We ran HSE06 on Ge₂Hf₂V [P4/mbm, #127] and found that its calculated band gap is 0.00 eV. We ran HSE06 on Cu2HgTiS4 [I-42m] (+1.5% uniaxial strain along [100]) (remark: doubtful: two programs disagree under PBEsol) and found that its hole mass (harmonic mean over directions) is 0.907 m_e. In the lab, YScO3 (phase not stated) shows a band gap of 5.8 eV (film, co-sputtered on Ge). We ran HSE06 on YScO3 [Pnma] (-2% uniaxial strain along [001]) and found that its calculated band gap is 6.39 eV. When MgH₂ (magnesium dihydride) [Pnma, #62] is calculated with LDA, the calculated smallest direct gap is 3.022 eV. When Ga₄Rh₂Zr₃ [P6̄, #174] is calculated with vdW-DF3-opt1, the volume is 16.9 Å³ per atom. When AgBi₃O₆ [P2/m, #10] is calculated with r²SCAN (remark: doubtful), the mean electron mass is 2.38 electron masses. We ran HSE06 on NaGaTe2 [P-4m2] and found that its onset of strong absorption (10 per μm) is 3.026 eV, its reflectance at 589 nm is 20.48 %, its refractive index at 589 nm is 2.640, its extinction coefficient at 589 nm is 0.174, its refractive index at 193 nm is 2.108 and its extinction coefficient at 193 nm is 1.946. When Ni₇Pt [P6̄m2, #187] ((0001) in-plane biaxial strain of +2.4%) is calculated with SevenNet-l3i5 (machine-learned potential), the energy relative to the unstrained cell is 12.42 meV/atom and the mean in-plane stress, positive in tension is 6.720 GPa. We ran r²SCAN on RbKInSb [P-6m2] and found that its density is 3.813 g/cm³, its mean distance to the nearest neighbour is 3.494 Å, its lattice constant a is 5.668 Å, its lattice constant c is 11.31 Å and its mean distance from the In site to its 3 nearest neighbours is 3.272 Å. When PtS₄Ta [P2/m, #10] is calculated with HSE06+D3(BJ), the energy of formation is -0.74 eV per atom. We ran HSE06 on Ba₂O₆RuZn [Fm3̄m, #225] (remark: not the ground state) and found that its volume is 13.1 Å³ per atom. When Ag2CdGeS4 [Pmn21] is calculated with PET-MAD-S 1.6 (machine-learned potential), the volume is 23.0 Å³ per atom. When Ru3GaGe2 [P-6m2] is calculated with PET-OMAD-S (machine-learned potential), the volume is 16.3 Å³ per atom. We ran MS-B86bl on Ru5Mo3 [P4/mmm] and found that its volume is 14.7 Å³ per atom. When TiNb2Ru4Al [R-3m] is calculated with PET-OMat-S (machine-learned potential), the elastic constant C44 is 89.69 GPa, the Poisson's ratio (Hill average) is 0.313, the longitudinal speed of sound in a polycrystal is 6.055 km/s, the transverse speed of sound in a polycrystal is 3.157 km/s and the elastic Debye temperature is 425.0 K. When C₄H₅N₃O₅ [P1̄, #2] is calculated with r²SCAN (remark: doubtful), the mean electron mass is 4.85 electron masses. When Ge [P43212] is calculated with HSE06, the calculated band gap is 1.01 eV. When Li₂Ni₅Sn [I4/mmm, #139] is calculated with r²SCAN, the density of states within about 0.2 eV of the Fermi level is 0.534 states/eV per atom. When BeHg₂Se₅Zn₂ [R3m, #160] is calculated with r²SCAN, the density is 6.435 g/cm³, the mean distance to the nearest neighbour is 2.443 Å, the lattice constant a is 4.055 Å, the lattice constant c is 50.88 Å and the mean distance from the Be site to its 4 nearest neighbours is 2.368 Å. When L12 CoNi₃ is calculated with r2SCAN+rVV10 (remark: doubtful: it includes the strain energy of another functional's geometry), the energy of formation is 0.02 eV per atom. When PdPt₃Se₈ [R3̄m, #166] (under +1.8% shear between [112̄0] and [0001]) is calculated with HSE06+D3(BJ), the calculated band gap is 0.00 eV. When C₄Ir₅RuTa₂ [I4/mmm, #139] is calculated with r²SCAN, the density of states within about 0.4 eV of the Fermi level is 0.384 states/eV per atom. We ran PBEsol on Cu₂FrLiNa₂P₂ [C2/m, #12] and found that its median energy of the optical transitions is 2.722 eV. When Ti4IrRh3As4 [P-43m] is calculated with HSE06 (remark: doubtful: it includes the strain energy of another functional's geometry), the energy of formation is -1.14 eV per atom. In experiments on unstrained KZnF3 (Pm-3m), the volume is 13.29 Å³/atom (diffraction). We ran WC on perovskite KZnF3 [Pm-3m] (-1.2% biaxial strain in the (110) plane) and found that its volume is 13.1 Å³ per atom. We ran revTPSS on In₃Sn [P6₃/mmc, #194] (remark: doubtful) and found that its density of states within about 0.2 eV of the Fermi level is 0.463 states/eV per atom. We ran MACE-MPA-0 (machine-learned potential) on LuGa3 [Pm-3m] (on the lattice of UGa3) and found that its highest zone-centre vibration of the computed cell is 151.8 cm⁻¹. In the lab, unstrained CsMnBr3 (P63/mmc) shows a volume of 32.76 Å³/atom (diffraction). When CsMnBr₃ (caesium manganese bromide) [P6₃/mmc, #194] ((0001) in-plane biaxial strain of +2%) is calculated with PBEsol (remark: not the ground state), the volume is 32.6 Å³ per atom. We ran PBEsol on B2 W₀.₅Mo₀.₅ ((001) plane strained biaxially by +2%, remaining dimensions unchanged) and found that its lowest optical phonon at the zone centre (negative if imaginary) is 170.1 cm⁻¹. When NiPd₅ [P6̄2m, #189] is calculated with EAM (force field), the lowest optical phonon at the zone centre (negative if imaginary) is 87.56 cm⁻¹. When Nb₄STe₉Zr [Cm, #8] is calculated with r²SCAN, the density of states within about 0.4 eV of the Fermi level is 0.396 states/eV per atom. We ran PBEsol on PdPtSi₂ [P2₁/m, #11] ((100) in-plane biaxial strain of -2%) and found that its volume is 14.5 Å³ per atom.